Compound	Symmetry	System	expt.	Theory	Remark	Highest optical phonon frequency at Γ [1/cm]
ordered Cd0.5Zn0.5Se	Pmn2_1, no. 31	using the CdZnS2 cell parameters	-	GGA-PBE	without LO-TO splitting	262
zincblende AgBr	-	+1.5% equibiaxial strain in (001), other strain components zero	unstrained AgBr (Fm-3m): highest zone-centre phonon = 85 cm⁻¹ (25 K, far-infrared reflection)	GGA-PBE	without LO-TO splitting	88
Al4LaTi	P6/mmm, no. 191	-	-	GGA-PBEsol	without LO-TO splitting	374
AlAs	-	ε_biax = -1% in the (001) plane	unstrained AlAs (zinc blende, F-43m): highest zone-centre phonon = 363 cm⁻¹ (Raman)	LAK	without LO-TO splitting	369
ordered Mg0.25Zn0.75O	P3m1, no. 156	+2% equibiaxial strain in (0001), other strain components zero	-	GGA-PBEsol	without LO-TO splitting	558
GeO6Ti2	C222, no. 21	-	-	rigid-ion Morse (force field)	without LO-TO splitting	1006
rock-salt AgCl	Fm-3m	+2.4% biaxial strain in the (111) plane, other dimensions held	unstrained AgCl (Fm-3m): highest zone-centre phonon = 119 cm⁻¹ (25 K, far-infrared reflection)	GGA-PBE	without LO-TO splitting	71
Mo2SSe2Te	P3m1, no. 156	under 6 GPa pressure	-	PET-OMAD-S+D3(BJ) (machine-learned potential)	without LO-TO splitting	441
Fe3Rh	Fm-3m, no. 225	using the Fe3Al cell parameters	-	MACE-MPA-0 (machine-learned potential)	without LO-TO splitting	237
WC-type MoP	-	-3% axial strain in the [11-20] direction	unstrained MoP (P-6m2): highest zone-centre phonon = 409 cm⁻¹ (single crystal, Raman at room temperature)	GGA-PBE	without LO-TO splitting	405
As2BeK4	R-3m, no. 166	-	-	GGA-PBEsol	without LO-TO splitting	778
CdInPtZn	P4mm, no. 99	-	-	MACE-MPA-0 (machine-learned potential)	without LO-TO splitting	199
SbSc	Fm-3m, no. 225	using the ScBi cell parameters	-	PET-OMAD-S (machine-learned potential)	without LO-TO splitting	185
MgPb3Se2Te2	P3m1	-	-	PET-OMat-S (machine-learned potential)	without LO-TO splitting	256
ordered Mg0.5Hg0.5I2	P-4m2, no. 115	-	-	PBE+D3(BJ)	without LO-TO splitting	300
CaH4MgO4	C2/m, no. 12	-	-	LDA+U	without LO-TO splitting	3647